Computed values

Within HSE06, Ge5Si3 (space group R3m, #160) (uniaxial [11-20] strain of +2.4%) is found to have a lowest ω_opt(Γ) (< 0 if imaginary) of 62.49 cm⁻¹. Within MACE-MPA-0 (machine-learned potential), KCaBiI6 (space group P312, #149) (+0.8% (0001) biaxial strain) is found to have an atomic volume of 49.5 Å3/atom. MgZn2O3 (space group P-4m2, #115) was studied in HSE06, where its calculated minimum direct energy gap equals 2.963 eV. When MgZn2O3 (alloy, P63mc) is measured, the band gap is 3.99 eV (film, optical transmission). Within PBEsol, Be4CdSSe4 (space group Imm2) is found to have a bulk modulus B of 75 GPa. Within HSE06, Sr2CuO2F2 (space group I4/mmm, #139) is found to have a calculated energy band gap of 0.00 eV. TaTi3C2 (space group Pm) was studied in r2SCAN+SOC, where its atomic volume equals 13.3 Å3/atom. HfTiCN (space group P2/m, #10) was studied in PBEsol, where its DOS within ~0.2 eV of EF equals 0.297 states/eV per atom, its GH equals 197.8 GPa, its VRH-averaged elastic modulus E equals 476.4 GPa, its νH equals 0.204, its isotropic aggregate VP equals 7.384 km/s and its polycrystalline shear wave velocity equals 4.501 km/s. Experiment gives HfTiCN (alloy, Fm-3m) a Poisson's ratio of 0.21 (sound velocity). Within r2SCANh, Ba4SeTe3 (space group Pmmm, #47) (-0.8% (001) biaxial strain) is found to have a calculated energy band gap of 2.45 eV. Within PET-OMAD-S (machine-learned potential), BeLi2Cl4 (space group I-42m, #121) (remark: without LO-TO splitting) is found to have a highest-frequency Γ mode without LO–TO splitting of 553 cm⁻¹. Within r2SCAN+D3(BJ)-ATM+SOC, Li2AcGaSe3S (space group Cm, #8) is found to have a calculated minimum direct energy gap of 2.406 eV. Within r2SCAN, Ti4RhPd (space group P4/mmm, #123) (-3% (001) biaxial strain) is found to have a lowest ω_opt(Γ) (< 0 if imaginary) of 93.84 cm⁻¹. ScInN2 (space group C2/m, #12) (+2.4% [001] uniaxial strain, lateral dimensions fixed) was studied in EV93, where its calculated minimum direct energy gap equals 1.646 eV. Mo2Si (space group P-31m, #162) was studied in r2SCAN, where its formation energy from the elements equals 0.28 eV/atom. Within DD-PBE0, Cd6S5Se (space group R3m, #160) is found to have a calculated minimum direct energy gap of 1.879 eV. Within r2SCAN+rVV10, LiTlS (space group P4/nmm) is found to have a formation energy from the elements of -0.98 eV/atom. Within HSE06+BSE, KTlBa2Br6 (space group R3, #146) is found to have a ground-state direct-exciton binding energy of 1.039 eV, an energy of the lowest optically active exciton of 4.160 eV and a BSE refractive index at 589 nm of 1.992.